{"formula": "Na4NI", "sg": "P-6m2", "xc": "PBE", "remark": "without LO-TO splitting", "maximum zone-center phonon frequency (no LO-TO splitting) [cm^-1]": 285}
{"formula": "CuPt-ordered InGaSb₂", "xc": "PET-OMAD-S (machine-learned potential)", "polycrystalline shear wave velocity [km/s]": 2.019, "θD from elastic constants [K]": 211.8}
{"formula": "trigonal PtNi₃SnSi", "sg": "No. 156", "xc": "PBE", "calculated electronic band gap [eV]": 0.00}
{"formula": "hexagonal zinc(II) selenide", "case": "under biaxial strain of +2% in the (0001) plane, other dimensions fixed", "expt.": "unstrained ZnSe (zinc blende, F-43m): highest zone-centre phonon 205 cm⁻¹ (powder, 300 K, Raman scattering)", "xc": "PBE", "remark": "without LO-TO splitting", "maximum zone-center phonon frequency (no LO-TO splitting) [cm^-1]": 195}
{"formula": "monoclinic TaNbCN", "sg": "No. 8", "case": "62% unlike-species pairs, Cm ordering", "xc": "PBE", "formation energy from the elements [eV atom⁻¹]": -0.73}
{"formula": "beta-TaNO", "xc": "PBE", "directionally averaged hole effective mass (harmonic mean) [m₀]": 1.205}
{"formula": "spinel tin(IV) nitride", "sg": "No. 227", "expt.": "band gap 1.55 eV (γ, spinel)", "xc": "PBEsol+D3", "calculated min. direct gap [eV]": 0.454}
{"formula": "hexagonal WMo₃S₈", "sg": "No. 187", "case": "uniaxial strain ε = -0.75% along [112̄0]", "xc": "r2SCAN", "directionally averaged hole effective mass (harmonic mean) [m₀]": 0.700}
{"formula": "L10 NiCu", "case": "ε_biax = +1.5% in the (100) plane", "xc": "LDA", "mean Fermi velocity ⟨vF⟩ [10⁵ m/s]": 2.981, "elastic strain energy [meV atom⁻¹]": 5.449, "⟨σ∥⟩ (tension positive) [GPa]": 5.285}
{"formula": "tetragonal FeMn₂CSn", "sg": "No. 123", "case": "pressure: 4 GPa", "xc": "PBE", "V/N [Å³/atom]": 11.5}
{"formula": "trigonal Ni₆GeSi₂", "sg": "No. 157", "case": "keeping the Pd₆GeSi₂ lattice", "xc": "PBE", "calculated electronic band gap [eV]": 0.00}
{"formula": "anatase-type stannic oxide", "sg": "No. 141", "expt.": "SnO2 (rutile, P42/mnm): highest zone-centre phonon 782 cm⁻¹ (single crystal, B2g)", "xc": "LDA", "remark": "without LO-TO splitting", "maximum zone-center phonon frequency (no LO-TO splitting) [cm^-1]": 748}
{"formula": "tetragonal LaNi₂BiSi", "sg": "No. 107", "xc": "r2SCAN", "formation energy from the elements [eV atom⁻¹]": -0.58}
{"formula": "tetragonal Ta₄MoWCo₂", "sg": "No. 123", "case": "ε_biax = +0.75% in the (110) plane", "xc": "PBE", "V/N [Å³/atom]": 15.9}
{"formula": "tetragonal Y₂PdInPb₄", "sg": "No. 123", "xc": "PBE", "formation energy from the elements [eV atom⁻¹]": -0.37}
{"formula": "orthorhombic TaV₂NbSi₄", "sg": "No. 47", "xc": "r2SCAN", "density of states within about 0.2 eV of the Fermi energy [states/eV per atom]": 0.585}